Calculated properties

[HSE06] NaLi3Cu2N2 (Pmm2): calculated least direct gap = 0.72 eV, density = 3.17 g/cm³, energy above competing phases = 69 meV/atom
[r2SCAN] LiCaFeF6 (P312): calculated least direct gap = 2.90 eV
[r²SCAN+rVV10] Co2O(PO4) (C2/c): largest atomic moment = 2.74 μB, magnetisation = 0.00 T, lead of parallel spins over the best other order = -139 meV per magnetic atom
[r2SCAN] LaBC5 (I4_1md): density = 4.71 g/cm³, energy above competing phases = 140 meV/atom, cohesive energy = 7.02 eV/atom, states at Fermi level = 0.15 per eV per atom
[r2SCAN] CuO (copper monoxide) (P4_2/mmc): bulk modulus = 167 GPa
[PBE] La4PtO5 (P-3m1): net moment = 0.0 μB per atom
[HSE06] AgAuF6 (P2_1/c): calculated band gap = 1.5 eV
[r²SCAN+rVV10] MnAsTe3 (R-3): density = 5.71 g/cm³, cohesive energy = 2.96 eV/atom
[PBE] Al(SO4)(OH) (C2/c): density = 2.82 g/cm³, energy above competing phases = -9 meV/atom, cohesive energy = 4.85 eV/atom
[r²SCAN+U] Cs2CoPdF6 (P4/mmm): volume = 16 Å³ per atom
[r²SCAN+rVV10] NaSbO2(OH)2 (P2_12_12): density = 4.45 g/cm³, energy above competing phases = 6 meV/atom, cohesive energy = 4.04 eV/atom
[HSE06] AcI3 (actinium(III) iodide) (P6_3/m): calculated band gap = 3.8 eV
[r2SCAN] SrO (strontium monoxide) (Pm-3m): volume = 15 Å³ per atom [experiment: SrO (Fm-3m): volume = 17.18 Å³/atom (diffraction)]
[r²SCAN+rVV10] PrThSbTe (F-43m): bulk modulus = 77 GPa
[r2SCAN] Ti5Sn3Si (P6_3/mcm): volume = 18 Å³ per atom
[r2SCAN] Cs2Fe2Zn4As5 (I4/mmm): net moment = 0.0 μB per atom